Co-Cu-Ga compound CoCuGa2 [Fm-3m, no. 225]
functional: r2SCAN meta-GGA
magnetization M: 0.00 μB/atom

Ti6V2C3N4 [I4/mmm, no. 139]
functional: r2SCAN meta-GGA
computed bandgap energy: 0.00 eV

PbLa6O4(PO4)4 [P-1]
functional: HSE06, of the electrons alone, at long wavelengths
refraction index: 1.849
optical birefringence: 0.031

Be2Ge2AsP3 [C2, no. 5], Si incorporated on the P sublattice
functional: r2SCAN, against HSE06's band edges
depth ΔE of the deepest defect level from the closer of E_c and E_v: 0.25 eV
acceptor level position above E_v: 0.25 eV
classical capture barrier height in the configuration coordinate diagram: 3.14 eV
E_peak of the acceptor emission: 1.13 eV

hexaindium heptasulfide (In6S7) [P21/m, no. 11]
functional: HSE06 hybrid DFT
computed lowest direct bandgap: 0.92 eV
mass per unit volume: 4.96 g/cc
signed distance to the hull of all other phases (positive above): 39 meV per atom
measured: band gap = 0.75 eV (intrinsic dark conductivity)

PbZr31O64 [P-42m]
functional: r2SCAN meta-GGA
formation enthalpy: -3.63 eV/atom

La-Gd-Ni compound La3GdNi4 [P3m1, no. 156]
functional: r2SCAN meta-GGA
formation enthalpy: -0.24 eV/atom

rock-salt cadmium telluride
functional: r2SCAN+rVV10
V/N: 27.7 Å^3/atom
measured: CdTe (F-43m): volume = 34.01 Å³/atom (diffraction)

cerium thorium oxide (CeThO4) [R-3m, no. 166]
functional: r2SCAN+rVV10
mass per unit volume: 8.67 g/cc
signed distance to the hull of all other phases (positive above): 9 meV per atom
atomisation energy per atom: 7.68 eV/atom

BiFe(BO3)2 [R-3, no. 148]
functional: HSE06 hybrid DFT
formation enthalpy: -1.99 eV/atom

actinium phosphide (AcP) [P63/mmc, no. 194]
functional: HSE06 hybrid DFT
computed lowest direct bandgap: 0.77 eV
mass per unit volume: 6.87 g/cc
signed distance to the hull of all other phases (positive above): 32 meV per atom

Mg9W12(OH)2S24I4Cl12 [P3, no. 143]
functional: r2SCAN meta-GGA
V/N: 23.0 Å^3/atom

cesium silver telluride (CsAgTe) [C2/m, no. 12]
functional: r2SCAN+rVV10
mass per unit volume: 5.44 g/cc
signed distance to the hull of all other phases (positive above): 18 meV per atom
atomisation energy per atom: 2.91 eV/atom

Li31MnO8SCl15 [P4mm, no. 99]
functional: PBE0
remark: the magnetic order is undecided
max. atomic moment: 4.01 μ_B
saturation magnetization: 0.08 T

calcium lead sulfide (Ca3PbS4) [P21/m, no. 11]
functional: r2SCAN meta-GGA
computed bandgap energy: 2.68 eV

SbAs3Se6(10-2) surface [P21/m, no. 11]
functional: HSE06, as a correction to r2SCAN+rVV10
remark: about 0.4 eV more on a face of like energy
ionization energy (HSE06): 5.03 eV
depth of the HSE06 conduction band minimum below the vacuum level: 4.10 eV

Th-Tc compound ThTc [Cmcm, no. 63]
functional: r2SCAN meta-GGA
V/N: 23.1 Å^3/atom

K3Sr16Sm5As2S22 [Cm, no. 8]
functional: HSE06 hybrid DFT
remark: 4f levels left out
computed bandgap energy: 2.17 eV

Ba15LaAcSn15O48 [R3m, no. 160]
functional: B3LYP
formation enthalpy: -2.34 eV/atom

zirconium molybdenum oxide (ZrMo3O8) [P-3m1, no. 164]
functional: r2SCAN meta-GGA
formation enthalpy: -2.47 eV/atom

yttrium indium arsenide (Y5InAs4) [Cmcm, no. 63]
functional: r2SCAN meta-GGA
magnetization M: 0.00 μB/atom

GeSi17C18 [Pm, no. 6]
functional: HSE06+D3
computed E_g (with SOC): 3.11 eV

bismuth copper oxysulfide (BiCuOS) [P4/nmm, no. 129], H interstitial
functional: the study of a defect (r2SCAN, against HSE06's band edges)
E_f(defect) at E_F = (E_V + E_C)/2 for the most favorable chemical potentials: 1.66 eV

silver copper iodide (AgCu3I4) [I-42m, no. 121], (001) face
functional: r2SCAN meta-GGA
surface energy: 0.16 J/m²